First-principles data

Crystal & Symmetry & Case & Functional & Remark & Result & experiment \\
\hline
Nb2Cs2I3Br3 & Amm2 & - & PBE & - & calculated band gap 0.75 eV & - \\
ZrGe3O8 & P2/m & - & PBE & - & lowest optical phonon at the zone centre (negative if imaginary) 125.0 cm⁻¹ & - \\
AlSc3InN5 & Cm & - & r²SCAN & - & volume 11.1 Å³ per atom & - \\
Fe3CrO6 & R3 & +2% biaxial strain in the (0001) plane & PBEsol & - & net moment 0.20 μB per atom & - \\
CdSnTe2 & R-3m & - & LDA (VWN) & - & density of states within about 0.2 eV of the Fermi level 0.281 states/eV per atom; mean Fermi velocity 6.388 10⁵ m/s & - \\
GaScO3 & R32 & +2% biaxial strain in the (0001) plane & CHGNet 0.3.0 (machine-learned potential) & - & energy relative to the unstrained cell 9.049 meV/atom; mean in-plane stress, positive in tension 6.403 GPa & - \\
Zr2CSn MAX phase & P63/mmc & -1.5% biaxial strain in the (0001) plane & r²SCAN & - & volume 17.8 Å³ per atom & - \\
α-Al & - & -1.2% biaxial strain in the (110) plane & MEAM (force field) & - & volume 16.4 Å³ per atom & unstrained Al (Fm-3m): volume = 16.41 Å³/atom (diffraction) \\
TiZrSi2 & Cmmm & - & LDA & doubtful & mean Fermi velocity 4.107 10⁵ m/s & - \\
Sb2Te3 & R-3m & - & LDA & without LO-TO splitting & top optical phonon 168 cm⁻¹ & highest zone-centre phonon = 165 cm⁻¹ (rhombohedral, Raman spectroscopy) \\
CoMo & P4/mmm & - & LDA & - & lowest optical phonon at the zone centre (negative if imaginary) 184.1 cm⁻¹ & - \\
Sn2GeSi & Cm & +1.6% uniaxial strain along [100] & RPBE & - & density of states within about 0.4 eV of the Fermi level 0.068 states/eV per atom & - \\
NiRu & P4/mmm & - & SevenNet-l3i5 (machine-learned potential) & - & lowest optical phonon at the zone centre (negative if imaginary) 135.7 cm⁻¹ & - \\
ZnPbSeTe & R3m & - & PBEsol & - & volume 25.2 Å³ per atom & - \\
cubic BiAlO3 & - & - & revPBE & - & volume 11.1 Å³ per atom & - \\
Al2AsSb & Pmn21 & - & r²SCAN & - & volume 26.0 Å³ per atom & - \\
AsSb3SeTe5 & Cm & - & LDA & - & energy of formation -0.06 eV per atom & - \\
SnCsCl2Br & P4/mmm & +2% biaxial strain in the (001) plane & PBEsol & - & volume 36.7 Å³ per atom & - \\
Ni3Pt3Fe2 & Pmm2 & - & PBEsol & - & volume 12.6 Å³ per atom & - \\
β-Ge3N4 & P63/m & -4.5% biaxial strain in the (0001) plane & PBEsol & - & lattice constant a 7.729 Å; lattice constant c 3.185 Å; density 5.521 g/cm³; mean distance to the nearest neighbour 1.807 Å; shortest distance from Ge to its first shell of neighbours 1.796 Å; longest distance from Ge to its first shell of neighbours 1.832 Å & unstrained Ge3N4 (P63/m): a = 8.038, c = 3.074 Å (powder); unstrained Ge3N4 (hexagonal): density = 5.25 g/cm³ (powder, 298 K) \\
PbGe7 & P3m1 & - & GFN1-xTB (tight binding) & - & volume 26.2 Å³ per atom & - \\
HfSnO4 & Cmmm & +2.4% uniaxial strain along [100] & PBEsol & - & volume 12.5 Å³ per atom & - \\
NiClI & - & sheet, +0.5% biaxial strain in its plane & PBEsol & - & mean distance to the nearest neighbour 2.507 Å; height between the outermost atoms 2.755 Å; shortest distance from Cl to its first shell of neighbours 2.439 Å; longest distance from Cl to its first shell of neighbours 2.439 Å & - \\
Rh3MnB2C2 & P-6m2 & -2.4% uniaxial strain along [0001] & LDA & - & volume 9.3 Å³ per atom & - \\
TiZrHf2O8 & Pmm2 & - & vdW-DF2 & doubtful: it includes the strain energy of another functional's geometry & energy of formation -3.66 eV per atom & - \\
ZnHgTe2 & P-4m2 & -1.5% uniaxial strain along [110] & Stillinger-Weber (force field) & without LO-TO splitting & top optical phonon 262 cm⁻¹ & - \\
AlIn5P6 & Pm & +1% biaxial strain in the (001) plane & PBE & - & lattice constant a 7.271 Å; lattice constant b 4.200 Å; lattice constant c 10.13 Å; density 4.225 g/cm³; mean distance to the nearest neighbour 2.521 Å; shortest distance from In to its first shell of neighbours 2.563 Å & - \\
KLaTi2O6 & Amm2 & -1% biaxial strain in the (001) plane & PBEsol & - & calculated band gap 1.85 eV & - \\
MgZnO2 & R-3m & -1% biaxial strain in the (0001) plane & PBEsol & - & energy relative to the unstrained cell 2.325 meV/atom; mean in-plane stress, positive in tension -3.726 GPa & - \\
diamond cubic Si & Fd-3m & - & WC & - & volume 20.1 Å³ per atom & volume = 20.02 Å³/atom (298 K, diffraction) \\
rock-salt AlN & - & - & PET-OMat-S+D3(BJ) (machine-learned potential) & - & bulk modulus 234 GPa & bulk modulus = 221 GPa (rock-salt, high-pressure phase, zero-pressure value, energy-dispersive XRD) \\
HfSnTe4 & Imma & - & MACE-MPA-0 (machine-learned potential) & - & energy of formation -0.50 eV per atom & - \\